Task: estimate the HSE06 result for cubic lanthanum zirconate in Fd$\bar{3}$m (+1% biaxial strain in the (001) plane).
Answer: volume per atom 14 Å^3/atom
Experiment gives unstrained La2Zr2O7 (Fd-3m) a volume of 14.26 Å³/atom (diffraction).